Task: estimate the HSEsol result for 4H-SnS2 in P63mc.
Answer: calculated Eg (direct) 2.158 eV
In experiments on SnS2 (P-3m1), the smallest direct gap is 2.88 eV (optical measurement).